Calculated properties

| Formula | Space group | System | Method | Remark | Result | experimental value |
|---|---|---|---|---|---|---|
| HfZr2Ti3N6 | P1 | neutral Ti vacancy (site 1 of 3), 36-atom cell | optB88-vdW | - | average DOS within approximately ±0.4 eV of the Fermi level 0.343 states/eV per atom | - |
| Al2Ce | Fd-3m, no. 227 | - | rSCAN | - | average DOS within approximately ±0.4 eV of the Fermi level 1.718 states/eV per atom; spin polarization P close to the Fermi level 60.47 %; maximum atom-resolved spin moment 0.691 Bohr magnetons | ordered moment 0.53 μB (for Ce) |
| NbS8TaW2 | Pmm2, no. 25 | - | GFN1-xTB (tight binding) | - | average DOS within approximately ±0.4 eV of the Fermi level 0.514 states/eV per atom | - |
| N2ScTi | P3m1, no. 156 | - | DFT-PBE | - | average DOS within approximately ±0.4 eV of the Fermi level 0.273 states/eV per atom | - |
| B8NbTi2Zr | Cmmm, no. 65 | - | DFT-PBE | - | average DOS within approximately ±0.4 eV of the Fermi level 0.208 states/eV per atom; ΔH_mix relative to ZrNb3B8 (P6/mmm) and ZrTi3B8 (P6/mmm) -9.920 meV atom⁻¹ | - |
| Hf3N8Nb4Zr | P-6m2, no. 187 | - | DFT-PBE | - | average DOS within approximately ±0.4 eV of the Fermi level 0.364 states/eV per atom | - |
| FeNiPdPt | Pmmm, no. 47 | - | DFT-PBE | - | average DOS within approximately ±0.4 eV of the Fermi level 0.857 states/eV per atom; spin polarization P close to the Fermi level -52.18 %; maximum atom-resolved spin moment 3.126 Bohr magnetons | - |
| Al7Pt3 | Im-3m, no. 229 | - | DFT-PBEsol | doubtful: the k-mesh, or the interpolation on it, may be too coarse | average DOS within approximately ±0.4 eV of the Fermi level 0.252 states/eV per atom | - |
| Li | R-3m, no. 166 | - | DFT-PBEsol | - | average DOS within approximately ±0.4 eV of the Fermi level 0.484 states/eV per atom; direction-averaged Drude plasma frequency 6.729 eV; intraband plasma frequency ω_p (E ∥ ab) 6.735 eV; Drude plasma energy ħω_p along the c axis 6.717 eV; ρ × λ (directional average) 9.360 10⁻¹⁶ Ω m²; ρλ figure of merit for basal-plane transport 9.356 10⁻¹⁶ Ω m² | Li (Im-3m): plasma energy 6.4 eV (by fitting optical data), plasma energy 6.4 eV (Drude fit to optical data) |
| Nb5O4S4Ta | Pm, no. 6 | - | DFT-PBEsol | - | average DOS within approximately ±0.4 eV of the Fermi level 0.382 states/eV per atom | - |
| ordered CdTe0.5S0.5 | P4/mmm, no. 123 | - | DFT-PBEsol | - | average DOS within approximately ±0.4 eV of the Fermi level 0.230 states/eV per atom; ΔH_mix relative to CdTe (Fm-3m) and CdS (Fm-3m) 93.06 meV atom⁻¹ | - |
| GeIrNi | P4/nmm, no. 129 | Co on the Ni site, x_Co = 25% | r2SCAN+rVV10 | doubtful: the average over energy may be far from the value at the Fermi level itself, and can even change the other way | average DOS within approximately ±0.4 eV of the Fermi level 0.613 states/eV per atom | - |
| LaPt2Si2 | P4/nmm, no. 129 | Pd on the Pt site (4-fold site), x_Pd = 25% | DFT-PBE | - | average DOS within approximately ±0.4 eV of the Fermi level 0.484 states/eV per atom | - |
| Cu6IrRh | P-6m2, no. 187 | neutral C at an interstitial site, periodic cell with 24 atoms | DFT-PBEsol | - | average DOS within approximately ±0.4 eV of the Fermi level 0.632 states/eV per atom | - |
| SnPtSe4 | P-3m1 | N substituting for Se (next to 3 Pt), 1 in 16 | PBE+D3(BJ) | - | average DOS within approximately ±0.4 eV of the Fermi level 0.254 states/eV per atom | - |
| MoP | P3m1, no. 156 | neutral Mo vacancy defect, periodic cell with 36 atoms | DFT (LDA) | - | average DOS within approximately ±0.4 eV of the Fermi level 0.411 states/eV per atom | - |
| HfNb2O8Zr | P-4m2, no. 115 | H on the O site (site 1 of 4), x_H = 12.5% | DFT-PBE | - | average DOS within approximately ±0.4 eV of the Fermi level 0.505 states/eV per atom | - |
| hcp Zn | P63/mmc | - | LAK | - | average DOS within approximately ±0.4 eV of the Fermi level 0.167 states/eV per atom | - |
| FeV | R-3m, no. 166 | - | rSCAN | doubtful | average DOS within approximately ±0.4 eV of the Fermi level 0.825 states/eV per atom; spin polarization P close to the Fermi level 23.08 %; maximum atom-resolved spin moment 2.386 Bohr magnetons | FeV (Pm-3m): ordered moment 0.91 μB (for Fe, ordered alloy, average Fe moment) |
| KPb2 | Fd-3m, no. 227 | - | vdW-DF-cx | doubtful: the k-mesh, or the interpolation on it, may be too coarse | average DOS within approximately ±0.4 eV of the Fermi level 0.394 states/eV per atom | - |
| Al4TaTi | Amm2, no. 38 | Si on the Al site (site 4 of 4), on 1 of 24 sublattice sites | DFT-PBEsol | - | average DOS within approximately ±0.4 eV of the Fermi level 0.451 states/eV per atom | - |
| CuPt-ordered GaAs0.5Sb0.5 | - | - | DFT-r2SCAN | doubtful | average DOS within approximately ±0.4 eV of the Fermi level 0.021 states/eV per atom | - |
| Cl2ORu | - | Fe on the Ru site in a sheet, -1% in-plane biaxial strain, 25% Fe doping | RPBE | doubtful | average DOS within approximately ±0.4 eV of the Fermi level 0.354 states/eV per atom; spin polarization P close to the Fermi level -29.67 % | - |
| NbMn2Al | Fm-3m | - | DFT-PBE | - | average DOS within approximately ±0.4 eV of the Fermi level 0.755 states/eV per atom; spin polarization P close to the Fermi level -78.91 %; maximum atom-resolved spin moment 1.200 Bohr magnetons | - |